Calculated properties

At the r²SCAN level, ZrNiGa (P-62m) shows a spin polarisation of the current, negative for the minority spin of 0.0 %. According to PBEsol, at 300 K with vibrations, Ni3Pb2S2 (R-3m) has a volume at 300 K with vibrations by PBEsol of 17.51 Å³ per atom. Experiment gives it a volume of 17.51 Å³/atom (diffraction). According to LDA, YbHCl (P4/nmm) has a depth of absorption at 30.4 nm by TDDFT of 21.6 nm, a depth of absorption at 58.4 nm by TDDFT of 14.1 nm, a reflectance at 30.4 nm by TDDFT of 0.90 %, a reflectance at 58.4 nm by TDDFT of 5.4 % and a depth of absorption at 30.4 nm over that at 58.4 nm of 1.5. At the r2SCAN+rVV10 level, Tl4V2O7 (P-3m1) shows a mean electron mass of 1.77 electron masses. At the r2SCAN, harmonic level, LuAuSi (P-6m2) shows a lowest optical phonon at Γ (negative if imaginary) by r2SCAN of 88 cm⁻¹, a highest phonon at Γ without the LO shift by r2SCAN of 305 cm⁻¹, a lowest phonon among the waves that double the cell (negative if imaginary) by r2SCAN of 33 cm⁻¹, a most imaginary phonon (negative, or 0 if there is none) by r2SCAN of 0 cm⁻¹, a top of the phonon spectrum by r2SCAN of 360 cm⁻¹ and a mean phonon frequency by r2SCAN of 155 cm⁻¹. According to r²SCAN, ordered CuIn0.5Ga0.5O2 (R-3m) has a density of 6.36 g/cm³, an energy above competing phases of 65 meV/atom and a cohesive energy of 4.41 eV/atom. At the DD-r2SCANH with spin-orbit coupling level, tetragonal PbTiO3 shows an excess of the least direct gap over the band gap by DD-r2SCANH of 0.80 eV. According to r²SCAN, Ti2AlC MAX phase has an energy of formation of -0.8 eV per atom. At the DD-r2SCANH with spin-orbit coupling level, Sr2MgMoO6 (I4/m) shows a calculated band gap of 4.5 eV. In the lab, Sr2MgMoO6 (I4/m) shows a band gap of 2.7 eV (powder, diffuse reflectance). According to GGA-PBEsol, Ca3BN4 (Pmmm) has an energy of formation of -0.8 eV per atom. At the PBEsol with the coupling to phonons level, Ti2MoGa (Fm-3m) shows a Sommerfeld coefficient γ of 8.37 mJ/(mol K²). At the r²SCAN level, NaZrS2 (R-3m) shows an energy of formation of -1.7 eV per atom. At the r2SCAN+rVV10 level, WO3 (P21/c) shows a volume of 13 Å³ per atom. Experimentally, WO3 (P4/nmm) has a volume of 13.83 Å³/atom (diffraction). According to r²SCAN, MgZrF6 (Fm-3m) has an electronic permittivity of 1.95, a lowest optical vibration at Γ of -15 cm⁻¹ and a highest vibration at Γ, with the longitudinal shift of 664 cm⁻¹. At the r²SCAN level, K2Ge(OH)6 (R-3) shows a density of 2.89 g/cm³, an energy above competing phases of -19 meV/atom and a cohesive energy of 3.89 eV/atom. At the HSE level, Ag2CO3 (P21/m) shows an energy of formation of -0.8 eV per atom. Experimentally, it has a formation enthalpy of -505.8 kJ/mol (298 K). At the r2SCAN+rVV10 level, LiGe2As3 (Cmc21) shows a calculated least direct gap of 1.33 eV. According to r2SCAN+rVV10, from the Fermi surface, ordered Hf0.75Zr2.25O (R32) has a mean plasma frequency of 1.67 eV. According to GGA-PBEsol, CsRbCoH5 (P21/m) has a volume of 17 Å³ per atom. According to r²SCAN, BeSiS (Pnma) (remark: without LO-TO splitting) has a top optical phonon of 643 cm⁻¹. According to HSE, CuAlP4 (P43) has a calculated band gap of 1.6 eV. According to HSE, Be2P2S6 (C2/m) has a calculated least direct gap of 3.08 eV. According to r2SCAN+rVV10, MoO3 (Cc) has a density of 3.53 g/cm³, an energy above competing phases of 43 meV/atom and a cohesive energy of 5.69 eV/atom. In the lab, MoO3 (Pnma) shows a density of 4.7 g/cm³ (given as relative density). In the lab, MoO3 (rhombic, Pnma) shows a cohesive energy of 5.5367 eV per atom (0 K). According to r²SCAN, GeS2 (I-42d) has a volume of 24 Å³ per atom. Experiment gives it a volume of 22.88 Å³/atom (diffraction). At the r2SCAN+rVV10 level, Pd2OCl2 (110) (I41/amd) shows a surface energy of 0.7 J/m². According to r²SCAN, Cu2MgThSe4 (Pm) has an energy of formation of -1.1 eV per atom. At the r2SCAN+rVV10 level, SbSeI (P3m1) shows a density of 5.53 g/cm³ and a cohesive energy of 2.64 eV/atom. As measured, SbSeI (Pnma) has a density of 5.8 g/cm³ (single crystal). At the r²SCAN level, TlF (Pm-3m) shows an energy of formation of -1.8 eV per atom. In experiments on TlF (rhomb, Pbcm), the formation enthalpy is -325.5 kJ/mol, or -1.687 eV/atom (298 K). According to at 0 K, r2SCAN+rVV10, Cs2SnI2Cl2 (Fmm2) has a largest clamped Pockels coefficient r of 88.60 pm/V, a clamped n³r in the best direction of 706.5 pm/V and a largest clamped n³r over the permittivity along the field of 26.35 pm/V. According to the Bethe-Salpeter equation (on r2SCAN's bands), cristobalite-type BPO4 (I-4) (gap: G0W0) has a binding energy of the lowest singlet exciton by the Bethe-Salpeter equation of 1.356 eV, a height of the first bright exciton above the lowest singlet of 627 meV, a total oscillator strength of the first bright exciton of 0.13 per nm³, a best-polarised oscillator strength of the first bright exciton of 0.4 per nm³ and a height of the lowest singlet exciton above the lowest triplet of 421.2 meV. At the r²SCAN level, kravtsovite (PdAg2S) shows a net moment of 0.0 μB per atom. At the r2SCAN+rVV10 level, Rb3Ge2I2Br5 (Fmm2) shows an energy of formation of -1.2 eV per atom.